Crystal, Symmetry, System, Method, Remark, Result, lab value
epsilon-FeSi-type NiSi, -, +4.5% [001]/[110] shear strain, HSE06, -, "near-Fermi-level density of states (DOS, window half-width ≈ 0.2 eV) 0.217 states/eV per atom", -
Al5N3P2, I4/mmm, same cell size and shape as Al5N3As2, PBEsol, -, calculated bandgap 0.00 eV, -
Rb2MnH4, I4/mmm, same cell size and shape as Rb2MgH4, PBEsol+SOC, -, calculated bandgap 0.00 eV, -
Nb3Co2PtSi3, P3m1, -, r2SCAN, -, volume 15.9 Å3/atom, -
MnFePt6Ni, Fmm2, -, PBEsol, -, volume 14.0 Å3/atom, -
PtNi7, P-6m2, +1.5% uniaxial strain along [11-20], BLYP, -, "near-Fermi-level density of states (DOS, window half-width ≈ 0.2 eV) 1.892 states/eV per atom; spin polarisation of the electronic states near the Fermi level -80.13 %; maximum local spin moment 0.673 μ_B", -
Nb2Pt2Se5Te3, P3m1, -, r2SCAN+rVV10, -, volume 24.0 Å3/atom, -
Ba2PbMoO6, C2/m, -, PBEsol, -, volume 15.8 Å3/atom, -
ZrCrGaC, P3m1, -, r2SCAN, -, magnetic moment 0.45 μB per atom, -
NbTaCu2Al4, C2, -, PBEsol, -, volume 14.9 Å3/atom, -
NaHg, Cmcm, -, r2SCAN, -, a-axis length 7.185 Å; lattice parameter b 10.72 Å; c 5.201 Å; D_calc 7.412 g cm⁻³; mean nearest-neighbour distance 3.078 Å; d_min(Hg–any atom) 3.024 Å, "a = 7.19, b = 10.79, c = 5.21 Å (diffraction, on the paper's own axes)"
Sr2AlNbO6, Fm-3m, -, r2SCANh, -, calculated bandgap 4.38 eV, -
rhodplumsite (Rh3Pb2S2), -, "under biaxial strain of +1.6% in the (0001) plane, other dimensions fixed", r2SCAN, -, "near-Fermi-level density of states (DOS, window half-width ≈ 0.2 eV) 0.574 states/eV per atom; strain energy 7.054 meV per atom; average in-plane stress (tensile positive) 3.433 GPa", -
Ruddlesden–Popper Sr4Cr3O10, -, under biaxial strain of +0.8% in the (001) plane, PBEsol, not the ground state, "near-Fermi-level density of states (DOS, window half-width ≈ 0.4 eV) 0.478 states/eV per atom; spin polarisation of the electronic states near the Fermi level 87.64 %; maximum local spin moment 1.844 μ_B; strain energy 1.142 meV per atom; average in-plane stress (tensile positive) 1.580 GPa", -
Sc3Hf2N4, R-3m, -, PET-OMAD-S (machine-learned potential), -, modulus of rigidity (Hill average) 88.25 GPa; Hill Young's modulus E_H 225.1 GPa; C11 349.2 GPa; C12 91.02 GPa; C13 83.50 GPa; C33 294.2 GPa, -
MgCd3Se3Te, P3m1, -, PBEsol, -, modulus of rigidity (Hill average) 14.16 GPa; Hill Young's modulus E_H 38.64 GPa; C11 67.82 GPa; C12 40.07 GPa; C13 34.18 GPa, -
LaCr12, I4/mmm, -, PBEsol, -, volume 13.0 Å3/atom, -
MnCo4MgAl2, Pmmm, -, PBEsol, -, magnetic moment 0.44 μB per atom, -
Ag2SiSeTe2, Cmc21, -, PBE0, -, "calculated direct gap E_g,dir 2.094 eV", -
CoCu11, C2/m, under biaxial strain of +4.5% in the (010) plane, HSE06, -, magnetic moment 0.17 μB per atom, -
ilmenite-type ZnSiO3, R-3, +3.6% [0001] uniaxial strain, r2SCAN, -, m_e* 0.36 mₑ, -
H4MnNBr3, P63, on the lattice of H4FeNBr3, PBEsol+DMFT, -, calculated bandgap 4.20 eV, -
delafossite AgInO2, R-3m, -, LDA, doubtful: the gap is so narrow that the bands may be inverted, directionally averaged hole effective mass (harmonic mean) 1.151 mₑ, -
Cd2Zn4S5Te, P3, -, LDA, -, "calculated direct gap E_g,dir 1.311 eV", -